Calculated properties

PBE0 gives orthorhombic Mn2SeSO8 (Amm2) (moments aligned ferromagnetically) a net spin moment of 0.83 Bohr magnetons per atom.

PBE predicts that CoNiCu (P3m1) (-2.4% uniaxial strain along [11-20]) has a net spin moment of 0.72 Bohr magnetons per atom.

PBE predicts that tetragonal barium iron niobate (Ba2FeNbO6) (P4/mmm) ((110) biaxial strain, ε = +0.8%) has a net spin moment of 0.44 Bohr magnetons per atom.

PBEsol predicts that monoclinic TaMnGe4 (C2/m) (ε_[010] = +2.4%, uniaxial) has a net spin moment of 0.20 Bohr magnetons per atom.

WC gives hexagonal MnFeAs (P-62m) ((0001) biaxial strain, ε = +2%) a net spin moment of 1.44 Bohr magnetons per atom.

PBE gives Ba2RuNbO6 (Fm-3m) a net spin moment of 0.10 Bohr magnetons per atom.

r²SCAN predicts that rhombohedral MgMn4S6 (R-3) ((0001) biaxial strain, ε = -3.6%) has a net spin moment of 0.03 Bohr magnetons per atom.

HSE06 predicts that cubic Sr2WMoO6 (Fm-3m) has a net spin moment of 0.20 Bohr magnetons per atom.

rev-vdW-DF2 gives trigonal VSi2C2Sn (P3m1) a net spin moment of 0.23 Bohr magnetons per atom.

PBEsol gives monoclinic Co3Fe (C2/m) a net spin moment of 1.81 Bohr magnetons per atom.

r²SCAN predicts that monoclinic Na3CoP2O8 (C2/c) has a net spin moment of 0.29 Bohr magnetons per atom.

r²SCAN predicts that L10 iron platinum (pressurized to 1.5 GPa) has a net spin moment of 1.77 Bohr magnetons per atom. As measured, FePt (P4/mmm) at ambient pressure has a net moment of 1.7 μB/atom.

LDA gives Ru2Ge (P63/mmc) (at 4.5 GPa) a net spin moment of 0.12 Bohr magnetons per atom.

r²SCAN predicts that perovskite TlCrO3 has a net spin moment of 0.00 Bohr magnetons per atom.

PBEsol gives Mo4AlSe8 (F-43m) a net spin moment of 0.06 Bohr magnetons per atom.

r²SCAN+rVV10 predicts that monoclinic CrFeCl4 (Cm) ((001) biaxial strain, ε = +2.4%) has a net spin moment of 1.32 Bohr magnetons per atom.